We ran HSE06 on RbCuWO4 (I-4) (-1.5% biaxial strain in the (001) plane) and found that its perpendicular strain ε$_⊥$ along the (001) normal is 1.755 %.
We ran PBEsol on W$_2$CoRh (No. 1) (ordered P1 structure with 50% unlike-atom pairs) and found that its density of states N(E) averaged over approximately E$_F$ ± 0.4 eV is 0.819 states/eV per atom.
We ran TM on WPd$_6$Ga (No. 123) (remark: doubtful: it includes the strain energy of another functional's geometry) and found that its formation enthalpy is -0.26 eV atom⁻¹.
We ran LDA on Hg2ZnSb2 (P3m1) and found that its density of states N(E) averaged over approximately E$_F$ ± 0.2 eV is 0.438 states/eV per atom.
When WCo$_2$Al$_3$ (No. 123) is calculated with PBEsol, the formation enthalpy is -0.37 eV atom⁻¹.
When CsLiTeBr4Cl2 (C2) is calculated with GLLB-SC, the conduction-band effective mass is 2.25 m₀.
We ran r²SCAN+rVV10 on BaPb5 (P6/mmm) and found that its density of states N(E) averaged over approximately E$_F$ ± 0.2 eV is 0.459 states/eV per atom.
We ran optB88-vdW+SOC on Zn7Sn (Fm-3m) and found that its calculated E$_{gap}$ is 0.00 eV.
When stannite Cu2ZnSiTe4 (I-42m) (+3% biaxial strain in the (110) plane) is calculated with PET-OMat-S (machine-learned potential), the cell volume per atom is 28.4 Å3/atom.
We ran LDA on Sc$_2$InTe (No. 194) and found that its cell volume per atom is 23.6 Å3/atom.
When HgMg$_7$S$_6$Se$_2$ (No. 156) is calculated with HSE06, the formation enthalpy is -1.34 eV atom⁻¹.
When Ce2Ir3PdSi4 (P-4m2) (at 5 GPa) is calculated with HSE06, the net magnetization is 0.20 μB/atom.
We ran HSE06 on vanadium disilicide (VSi$_2$) (No. 139) and found that its bulk modulus B$_0$ is 195 GPa. In the lab, VSi2 (P6222) shows a bulk modulus of 167.2 GPa (single crystal, Hill average of measured single-crystal elastic constants).
When Co6IrGe4 (P3m1) is calculated with HSE06 (remark: doubtful), the formation enthalpy is -0.11 eV atom⁻¹.
We ran PBEsol+DMFT on TaV$_2$Ni$_6$Hg$_3$ (No. 65) and found that its highest long-lived on-site d-electron moment in the paramagnetic (PM) phase is 0.557 μB, its largest instantaneous d-shell magnetic moment is 1.990 μB and its quasiparticle mass renormalisation is 1.427.
We ran PBEsol on BaSiBr$_6$ (No. 225) and found that its isotropic Poisson ratio (VRH) is 0.375.
When YCuSi (No. 129) (P = 3 GPa) is calculated with HSE06, the calculated E$_{gap}$ is 0.00 eV.
We ran PET-OMat-S (machine-learned potential) on LaCu$_4$In (No. 65) and found that its bulk modulus B$_0$ is 84 GPa.
When tungsten diarsenide (WAs$_2$) (No. 205) is calculated with OFR2, the formation enthalpy is 0.54 eV atom⁻¹.
When Rb$_2$Ge$_2$Se$_5$ (No. 14) is calculated with vdW-DF-C09, the calculated lowest direct bandgap is 1.574 eV.
We ran HSE06 on PbRuO3 (Pnma) (at 4 GPa) (remark: doubtful: the cell isn't fully relaxed) and found that its density of states N(E) averaged over approximately E$_F$ ± 0.4 eV is 0.182 states/eV per atom, its spin polarisation near the Fermi level is -98.82 % and its largest on-site spin moment is 1.229 μB.
When ordered In$_2$Se$_{0.5}$S$_{0.5}$ (No. 38) (+0.5% isotropic strain within the (001) plane) is calculated with HSE06, the density of states N(E) averaged over approximately E$_F$ ± 0.2 eV is 0.173 states/eV per atom, the strain energy per atom is 0.282 meV atom⁻¹ and the direction-averaged in-plane stress σ$_{ip}$ (positive for tension) is 0.333 GPa.
We ran BEEF-vdW on SrMg2InGe (I4mm) and found that its density of states N(E) averaged over approximately E$_F$ ± 0.2 eV is 0.282 states/eV per atom.
When TiSn3S4Se4 (Pm) (+3% uniaxial strain along [010], other dimensions held) is calculated with rev-vdW-DF2, the density of states N(E) averaged over approximately E$_F$ ± 0.4 eV is 0.329 states/eV per atom, the strain energy per atom is 6.212 meV atom⁻¹ and the uniaxial stress (+ tensile, − compressive) is 2.661 GPa.
We ran evGW0@r²SCAN on CaZn$_3$Se$_3$Te (No. 160) and found that its calculated E$_{gap}$ is 2.18 eV.
We ran r²SCAN on ordered Ta$_{0.75}$Nb$_{0.25}$Ru (No. 139) and found that its formation enthalpy is -0.34 eV atom⁻¹.
We ran HSEsol on URuAl$_5$ (No. 123) (remark: not the ground state) and found that its calculated E$_{gap}$ is 0.00 eV.
When Ta$_5$Cu (No. 123) is calculated with HSE06, the cell volume per atom is 17.1 Å3/atom.
When Zn$_3$GeS$_4$ (No. 25) is calculated with HSE06, the conduction-band effective mass is 0.54 m₀.
When ordered Na$_{0.75}$Li$_{0.25}$O (No. 38) is calculated with HSE06, the calculated lowest direct bandgap is 4.266 eV.
When Zr5In2Cd (I4/mmm) is calculated with PET-OMat-S (machine-learned potential) (remark: without LO-TO splitting), the highest Γ-point phonon frequency is 193 cm⁻¹.
When oxygen (O) (No. 166) (P = 1.5 GPa) is calculated with SCAN+rVV10, the calculated E$_{gap}$ is 1.74 eV.